Computed values

HSE06+D4 gives Be2Al3GaO8 [Pm] a theoretical E_gap of 5.54 eV.
GGA-PBE predicts that the (001) surface of scheelite-type LuVO4 [I41/a] (5.5 Å film) has an electron affinity of 4.43 eV.
SCAN predicts that the (11-20) facet of GaAlP2 [P3m1] (5.7 Å slab) has an electron affinity of 4.57 eV.
GGA-PBEsol gives MoIr3 [Pm-3m] a DOS near EF (about ±0.4 eV) of 0.769 states/eV per atom.
r²SCAN gives C49-TiSi2 a length of lattice vector a of 3.529 Å, a lattice parameter b of 13.53 Å and a length of lattice vector c of 3.565 Å. Experimentally, TiSi2 (Cmcm) has a = 3.55, b = 13.49, c = 3.55 Å (film, X-ray diffraction, on the paper's own axes).
GGA-PBE gives a neutral Si_Ge center (next to 3 Ge and 1 Si) in SiGe [P-6m2] (32-site supercell) an average nearest-neighbor outward relaxation at the defect site of -0.038 Å and a maximum host-atom displacement Δr_max of 0.045 Å.
GGA-PBEsol gives the (100) facet of FeAlF5 [Immm] (9.0 Å slab) a largest single-site spin moment (m_max) of 3.596 Bohr magnetons.
SevenNet-l3i5+D3(BJ) (machine-learned potential) predicts that an As_Se center (site 5 of 7) in W2Mo2SSe7 [Pm] (1/14 substitution) has a substitution energy of 0.86 eV.
r2SCAN+D3(BJ) gives γ-InSe a length of lattice vector a of 4.023 Å and a length of lattice vector c of 25.31 Å. In the lab, InSe (R3m) shows a = 4.001 Å (γ, single crystal).
HSE predicts that a nanosheet of WSTe [R3m] (1-layer-thick film) (remark: doubtful) has a valence band maximum below the vacuum level of 4.74 eV.
HSEsol gives the (100) facet of HfTiO4 [C2] (4.9 Å slab) a theoretical minimum direct band gap of 5.560 eV.
GGA-PBE predicts that the (100) facet of LaZnSbO [P4/nmm] (6.4 Å slab) has an electron affinity of 2.69 eV.
GGA-PBE gives the (11-20) facet of TiNbN2 [P-6m2] (8.9 Å slab) an average nearest-neighbor distance ⟨dNN⟩ of 2.078 Å, a film thickness (nucleus to nucleus) of 7.277 Å and a shortest interatomic distance of 1.953 Å.
MACE-MPA-0 (machine-learned potential) gives the (010) facet of LiZrNbCu [Pmm2] (19.5 Å slab) a surface energy of 1.20 J m⁻².
GGA-PBE predicts that a neutral I vacancy in La2Ir2I [P63/mmc] (30-atom cell) has a DOS near EF (about ±0.4 eV) of 0.719 states/eV per atom.
DFT-LDA gives a neutral V_Al center (site 3 of 7) in Al7AsSb6 [R3m] (42-site supercell) a largest single-site spin moment (m_max) of 0.199 Bohr magnetons.
RPBE predicts that the (100) surface of Pb6S5Se [C2/m] (6.4 Å film) has a valence band maximum below the vacuum level of 4.22 eV.
MACE-MPA-0+D3(BJ) (machine-learned potential) predicts that Cd2InGa3O8 [R-3m] has a bulk modulus K of 147 GPa.
GGA-PBE gives the (010) facet of Hg2ZnTe3 [Imm2] (20.6 Å slab) a valence band maximum below the vacuum level of 4.97 eV.
GGA-PBEsol gives a neutral H vacancy in HCdOCl [P63mc] (32-atom cell, from the pure elements) an E_f of 3.23 eV.
revPBE+D3(BJ) gives a neutral Ga vacancy (site 3 of 3) in InGa3P4 [R3m] (32-atom cell) a theoretical largest Eg near the Fermi energy of 1.216 eV and a theoretical occupied-unoccupied gap of 0.000 eV.
GGA-PBEsol predicts that the (101) facet of MoCo [P4/mmm] (17.0 Å slab) has a workfunction of 5.10 eV.
DFT-LDA gives a sheet of BiSbS3 [Cm] (2 layers) (remark: doubtful) an electron affinity of 5.63 eV.
DFT-LDA gives the (0001) facet of LuAl3 [P6_3/mmc] (4.6 Å slab) a workfunction of 3.76 eV.
MACE-MPA-0 (machine-learned potential) gives Sn3SiGe2O12 [P2] a formation energy per atom of -1.83 eV per atom.
PET-OMat-S (machine-learned potential) predicts that the (110) facet of AlCu [P4/mmm] (11.8 Å slab) has a surface energy of 1.21 J m⁻².
DFT-LDA gives a sheet of Ga2AsI [Cm] (1 layer) a theoretical E_gap of 0.17 eV.
GGA-PBEsol predicts that a neutral V_Cd center (site 2 of 3) in CdZnO2 [P3m1] (36-atom supercell, referenced to the pure elements) has an E_f of 4.78 eV.
SevenNet-l3i5 (machine-learned potential) gives the (0001) facet of β-Si3N4 (5.9 Å slab) a surface energy of 2.62 J m⁻². Experimentally, Si3N4 (phase not stated) has a mean surface energy of 1.8 J/m² (powder, clean, not oxidised).
MS2 gives Cd5HgS6 [Pm] a mean atomic volume of 25.5 Å³ per atom.
HSE06@PBE gives the (010) facet of Na3PN2O6 [Imm2] (5.2 Å slab) a valence band maximum below the vacuum level of 6.38 eV.
optB88-vdW gives the (11-20) facet of MgPb3 [P-6m2] (3.5 Å slab) (remark: doubtful) a DOS near EF (about ±0.2 eV) of 0.619 states/eV per atom.